Formula	Symmetry	Case	Functional	Remark	Result	measured
BiCs2S4Y	P2/m	-	HSE06	-	theoretical min. direct gap 3.000 eV	-
C10H8N2S2	P2_1/c	at 3 GPa	r2SCAN+rVV10	-	theoretical min. direct gap 2.749 eV	-
CdClI	P21/m	+3.6% uniaxial strain along [001], other dimensions held	HSE06+D3	-	theoretical min. direct gap 3.359 eV; energy relative to the unstrained structure 4.631 meV per atom; tension-positive uniaxial stress 1.405 GPa	-
sodium niobate (NaNbO3)	P4mm	-	LDA	-	theoretical min. direct gap 2.572 eV	NaNbO3 (Pbcm): smallest direct gap = 4.45 eV (295 K, spectroscopic ellipsometry)
C16H11BrO	P21/c	at 1.5 GPa	HSE06+D3	-	theoretical min. direct gap 2.608 eV; mh* (harmonic average over directions) 3.090 m_e	-
CsKIn2F6	R3	+2.4% biaxial strain in the (10-10) plane	r²SCAN	-	theoretical min. direct gap 3.716 eV	-
Bi2O6Pb	P-31m	-	LDA	-	theoretical min. direct gap 1.022 eV	-
C52H46S4	P-1	-	sX-LDA	-	theoretical min. direct gap 2.304 eV	-
RbLi3S2	C2/m	+1.5% biaxial strain in the (100) plane	LDA	-	theoretical min. direct gap 3.154 eV	-
MgSn5O6	P4mm	-2% biaxial strain in the (001) plane	HSE06@PBE	-	theoretical min. direct gap 1.890 eV	-
germanium diselenide (GeSe2)	Fdd2	+2.4% biaxial strain in the (100) plane	revM06	-	theoretical min. direct gap 4.240 eV	unstrained GeSe2 (P21/c): band gap = 2.5 eV (crystalline)
AlSeCl	Pmmn	-	r2SCAN+D3(BJ)	-	theoretical min. direct gap 1.865 eV	-
barium platinate (BaPtO3)	P6_3/mmc	-	HSE06	-	theoretical min. direct gap 3.843 eV	-
titanium disulfide (TiS2)	R-3m	-	HSE06+D3(BJ)	-	theoretical min. direct gap 1.225 eV	-
stannite-type CuMn2InSe4	I-42m	+1% uniaxial strain along [110], other dimensions held	PBEsol	-	theoretical min. direct gap 0.785 eV	-
In3Ga3PAs5	R3	-1% uniaxial strain along [0001]	HSE06	-	theoretical min. direct gap 0.548 eV	-
BaPb2Te3	P-3m1	+0.5% biaxial strain in the (0001) plane	AM05	-	theoretical min. direct gap 1.232 eV	-
AlF8Nb	Amm2	-	evGW0@r2SCAN	-	theoretical min. direct gap 10.48 eV; optical transition energy (median) 17.92 eV	-
naquite (iron monosilicide)	-	at 12 GPa	PBE0	-	theoretical min. direct gap 1.954 eV	FeSi (cubic FeSi (B20), P213) at ambient pressure: smallest direct gap = 0.07 eV (single crystal, 7 K, spectroscopic ellipsometry)
C2H8FN4O4P	Cc	-	HSE06+D3(BJ)	-	theoretical min. direct gap 6.672 eV	-
BCu2InSe4	Ama2	-	HSE06	-	theoretical min. direct gap 0.367 eV	-
rubidium dibromoiodide (RbIBr2)	R-3m	-	r2SCANh+SOC	-	theoretical min. direct gap 2.932 eV	-
SrGeCl6	R-3m	-	HSE06	doubtful: it relaxed to a cell whose proportions differ from the given one's by over 8%	theoretical min. direct gap 3.523 eV; c11 2.96 GPa; c12 1.24 GPa; c13 4.74 GPa; c33 60.97 GPa; c44 3.21 GPa	-
CK2P2	I4/mmm	-	HSE06	doubtful: it relaxed to a cell whose proportions differ from the given one's by over 8%	theoretical min. direct gap 2.390 eV	-